Simulation summary

Si2 Sr1 Y2 [P4mm] | PET-OMat-S (machine-learned potential) | formation energy from the elements: -0.3 eV atom⁻¹
Al3 As2 Sb1 [I-4m2] | PBE+D3(BJ) | formation energy from the elements: -0.3 eV atom⁻¹
TiSnPtSe6 [Cm] | LDA (remark: doubtful: it includes the strain energy of another functional's geometry) | formation energy from the elements: -0.6 eV atom⁻¹
C2 Pb1 Ti4 Zn1 [P-6m2] | PBEsol | formation energy from the elements: -0.6 eV atom⁻¹
KLaTi2O6 [Amm2] | SevenNet-0+D3(BJ) (machine-learned potential) | formation energy from the elements: -3.2 eV atom⁻¹
Ge1 Ni2 Si2 [I4/mmm] | r2SCAN (remark: doubtful: it includes the strain energy of another functional's geometry) | formation energy from the elements: 0.0 eV atom⁻¹
Al1 In1 O3 [R32] | PBE+D3(BJ) (remark: doubtful: it includes the strain energy of another functional's geometry) | formation energy from the elements: -2.2 eV atom⁻¹
BaPbNb2O6 [P4/mmm] | PBEsol | formation energy from the elements: -2.6 eV atom⁻¹
Al2 Ga1 In1 O6 [Pm] | PBE+D3(BJ) (remark: doubtful: it includes the strain energy of another functional's geometry) | formation energy from the elements: -2.1 eV atom⁻¹
tantalum(V) oxide [Cmmm], started as P2/m | PBE (remark: doubtful: it includes the strain energy of another functional's geometry) | formation energy from the elements: -2.8 eV atom⁻¹; vs experimental value: Ta2O5 (phase not stated): formation enthalpy -489 kcal/mol (298 K)
Ge1 N2 Sn1 [R-3m] | LDA | formation energy from the elements: 0.3 eV atom⁻¹
Se4 Te2 Ti3 [P-3m1] | PBEsol (remark: doubtful: it includes the strain energy of another functional's geometry) | formation energy from the elements: -1.0 eV atom⁻¹
S7 Sn3 Te1 Ti1 [R3m] | PET-MAD-S 1.6 (machine-learned potential) | formation energy from the elements: -0.7 eV atom⁻¹
H2 Li1 N1 [Fddd] | vdW-DF-C09 | formation energy from the elements: -0.7 eV atom⁻¹; vs experimental value: H2 Li1 N1 (I-4): formation enthalpy -179.5 kJ/mol (powder, 298.15 K, National Bureau of Standards selected thermochemical value)
Ga6P5As [P-4m2] | LDA | formation energy from the elements: -0.4 eV atom⁻¹
TaV2W3 [Cmmm] | SevenNet-l3i5 (machine-learned potential) | formation energy from the elements: -0.1 eV atom⁻¹
AgNaNiF4 [I4mm] | vdW-DF-cx (remark: doubtful: it includes the strain energy of another functional's geometry) | formation energy from the elements: -1.8 eV atom⁻¹
O6 Sn1 Sr2 Zr1 [P4/mmm] | PBEsol (remark: doubtful: it includes the strain energy of another functional's geometry) | formation energy from the elements: -2.8 eV atom⁻¹
Al2 N5 Sc3 [C2/m] | MACE-MPA-0 (machine-learned potential) | formation energy from the elements: -1.6 eV atom⁻¹
C1 Mo1 N2 Ru2 [P3m1] | LAK (remark: doubtful: it includes the strain energy of another functional's geometry) | formation energy from the elements: 0.3 eV atom⁻¹
C1 Hf1 N1 Zr1 [P2/m], started as P2/m (form 2) | PBEsol | formation energy from the elements: -1.5 eV atom⁻¹
tungsten trisulphide [P6/mmm] | r2SCAN (remark: doubtful: it includes the strain energy of another functional's geometry) | formation energy from the elements: -0.1 eV atom⁻¹
C1 Li4 S1 Sr1 [P-6m2] | LAK (remark: doubtful: it includes the strain energy of another functional's geometry) | formation energy from the elements: -0.2 eV atom⁻¹
SrCaRe2Bi4 [P4mm] | SevenNet-0 (machine-learned potential) | formation energy from the elements: 0.0 eV atom⁻¹